We ran r²SCAN+U and HSE06 on FeAsO4 (Imma) and found that its highest longitudinal-optic (LO) polar mode frequency is 990 cm⁻¹. We ran r2SCAN on wurtz-kesterite Li₂CoSnS₄ (T = 300 K) and found that its frequency ω at which the normalized cumulative κL of 100 nm grains reaches 50% is 57 cm⁻¹ and its frequency ω at which the normalized cumulative κL of 100 nm grains reaches 90% is 124 cm⁻¹. When Bi₂ZnS₄ (C2/m) is calculated with HSE06, the high-frequency dielectric constant ε∞ is 9.38, the real part of the refractive index is 3.06, the optical birefringence is 0.495, the sub-bandgap reflectance is 0.258 and the clamped-ion polarisability is 29.3 Å³ per formula unit. We ran r²SCAN and r²SCAN+rVV10 on ordered ZrSe₁.₅S₁.₅ (Pm) and found that its largest component of the Pockels tensor is 3.53 pm/V, its largest EO figure of merit n³r is 84.4 pm/V and its maximum n³r/ε with ε along the applied field is 8.77 pm/V. We ran r2SCAN on Ba₂YVO₆ (Fm3̄m) and found that its Ba RMS displacement per axis at 0 K is 0.037 Å, its Y RMS displacement per axis at 0 K is 0.034 Å, its V RMS displacement per axis at 0 K is 0.038 Å and its O RMS displacement per axis at 0 K is 0.062 Å. When Ta₂O₅ (tantala) (Pmma) is calculated with r2SCAN, the theoretical energy band gap is 2.51 eV. In experiments on Ta2O5 (Amm2), the band gap is 4.0 eV (powder, diffuse reflectance). We ran r²SCAN+SOC on holes in Mg₂ScSbO₆ (R3) and found that its Seebeck coefficient S at room temperature and doping concentration 1e+18 cm⁻³ is 799 μV K⁻¹, its Seebeck coefficient S at room temperature and doping concentration 1e+19 cm⁻³ is 601 μV K⁻¹, its Seebeck coefficient S at room temperature and doping concentration 1e+20 cm⁻³ is 403 μV K⁻¹ and its Seebeck coefficient S at room temperature and doping concentration 1e+21 cm⁻³ is 210 μV K⁻¹. When ordered AgAlSe₀.₅S₁.₅ (C2) (T = 300 K) is calculated with r2SCAN, the median mean free path of heat carriers is 6.4 nm, the median vg of heat-carrying phonons is 1.6 km s⁻¹ and the thermal-conductivity-weighted median phonon lifetime is 4.7 ps. When CoMnTeO₆ (P4₂nm) is calculated with r²SCAN+U, the average on-site IFC (Co) is 230 N/m, the average on-site IFC (Mn) is 397 N/m, the average on-site IFC (Te) is 622 N/m and the average on-site IFC (O) is 232 N/m. When BaAlGeF (P4/nmm) (T = 300 K) is calculated with r2SCAN, the lattice thermal conductivity along the a axis within a single 100 nm grain is 5.4 W/mK, the lattice thermal conductivity κL of an individual 100 nm crystallite along the b axis is 5.4 W/mK and the intragranular κ_lat along the c axis (grain size 100 nm) is 1.7 W/mK. We ran r2SCAN on Ca₃BN₃ (P4/mmm) and found that its ω_max is 1774 cm⁻¹, its maximum ωLO(Γ) is 1774 cm⁻¹, its phonon band centre is 400 cm⁻¹, its Debye temperature from the first moment of the phonon density of states is 767 K, its largest frequency gap in the phonon band structure is 625 cm⁻¹ and its ZPVE is 74.3 meV atom⁻¹. We ran r2SCAN on weberite-type La₃NbO₇ (Pnma) (T = 300 K) and found that its frequency ω at which the normalized cumulative κL of 100 nm grains reaches 50% is 71 cm⁻¹ and its frequency ω at which the normalized cumulative κL of 100 nm grains reaches 90% is 318 cm⁻¹. We ran r²SCAN+U on NiNb2O6 (P321) (at 600 K) and found that its median mean free path of heat carriers is 14 nm, its median vg of heat-carrying phonons is 3.4 km s⁻¹ and its thermal-conductivity-weighted median phonon lifetime is 3.7 ps. We ran r2SCAN on Hf₂Pd₂InSb (I4̄2d) (remark: signs depend on the cell's orientation) and found that its e14 is -0.12 C/m² and its e36 is -0.11 C/m². When DyBi2O4Br (P4/mmm) (at 600 K) is calculated with r2SCAN, the phonon frequency below which 50% of the heat is carried is 57 cm⁻¹ and the phonon frequency below which 90% of the heat is carried is 313 cm⁻¹. When electrons in chalcopyrite magnesium silicon nitride is calculated with HSE06+SOC, the Seebeck coefficient S at T = 900 K and doping concentration 1e+18 cm⁻³ is -522 μV K⁻¹, the Seebeck coefficient S at T = 900 K and doping concentration 1e+19 cm⁻³ is -326 μV K⁻¹ and the Seebeck coefficient S at T = 900 K and doping concentration 1e+20 cm⁻³ is -145 μV K⁻¹.